Calculated properties

DFT-r2SCAN run on cubic Cd2MgSc in Fm-3m, no. 225 finished: CIELAB lightness L* = 71, redness (a*) = 8, b* (CIELAB color) = -8, colour coordinate C* (CIELAB) = 12
DFT-r2SCAN run on Sr6AgAu5 in Cmmm finished: spectral reflectance R(λ) at 450 nm = 29 %, spectral reflectance R(λ) at 550 nm = 40 %, spectral reflectance R(λ) at 633 nm = 44 %, spectral reflectance R(λ) at 650 nm = 48 %
r2SCAN+rVV10 run on RuI3Cl in Cmcm, 99Ru Mössbauer spectrum finished: Ru Mössbauer isomer shift with respect to ruthenium metal = -0.51 mm/s, Ru quadrupole interaction eQV_zz = 0.56 mm/s, zz component of the Ru electric-field-gradient tensor in its principal axis system = 7.19 ×10²¹ V/m², EFG asymmetry parameter η at the Ru site = 0.31
DFT-HSE06 run on orthorhombic Br5CsHgK2 in Immm, no. 71 finished: computed minimum direct band gap = 2.64 eV, bandgap calculated with spin–orbit coupling (SOC) = 2.37 eV, computed spin-orbit-corrected direct band-gap energy = 2.62 eV
DFT-r2SCAN run on orthorhombic Ca7Li2N2Tl in Cmmm, no. 65 finished: N(EF) = 0.51 per eV per atom
r2SCAN+rVV10 run on monoclinic indium monotelluride in C2/m, no. 12 finished: ratio of bulk to shear moduli (K/G) = 1.60, speed of longitudinal sound waves = 2.68 km/s, shear sound velocity = 1.56 km/s, Debye-averaged speed of sound = 1.73 km/s, Debye temperature = 162 K, minimum lattice thermal conductivity = 0.32 W/m·K [experiment: InTe (I4/mcm): Debye temperature = 169 K (single crystal, calorimetric, T^3 term of the specific heat)]
DFT-r2SCAN run on double perovskite Ba2CaO6Te finished: band gap Eg neglecting spin-orbit coupling (r2SCAN) = 4.17 eV
r2SCAN+rVV10 run on tetragonal Cl5CuRb2 in I4mm, no. 107 finished: electron effective mass for density of states calculations = 9.4 mₑ, CB effective density of states at 300 K = 7.3e+20 cm⁻³, energy separation between the two lowest conduction bands = 4.27 eV, hole eff. mass = 2.6 mₑ, m*_DOS,h = 3.5 mₑ, effective density of states in the valence band at 300 K = 1.7e+20 cm⁻³
r2SCAN+U run on monoclinic Ca6Co5O15 in C2, no. 5 finished: Bader partial charge averaged over Ca sites = 1.62 e, Bader partial charge averaged over Co sites = 1.54 e, Bader partial charge averaged over O sites = -1.16 e
DFT-HSE06 run on rhombohedral BiSb3Te6 in R3m, no. 160 finished: computed band gap = 0.54 eV [experiment: BiSb3Te6 (alloy, R-3m): band gap = 0.17 eV (FTIR absorption edge)]
r2SCAN+rVV10 run on LaRhBi2 in P4/nmm finished: cell volume per atom = 26.5 Å³ per atom
r2SCAN+U shifted to the HSE06 gap run on wolframite-type nickel tungstate finished: n (E ∥ b, λ = 589 nm) = 2.28, n (λ = 589 nm, E at 28° to c) = 2.38, principal refractive index at 589 nm (28° from a) = 2.42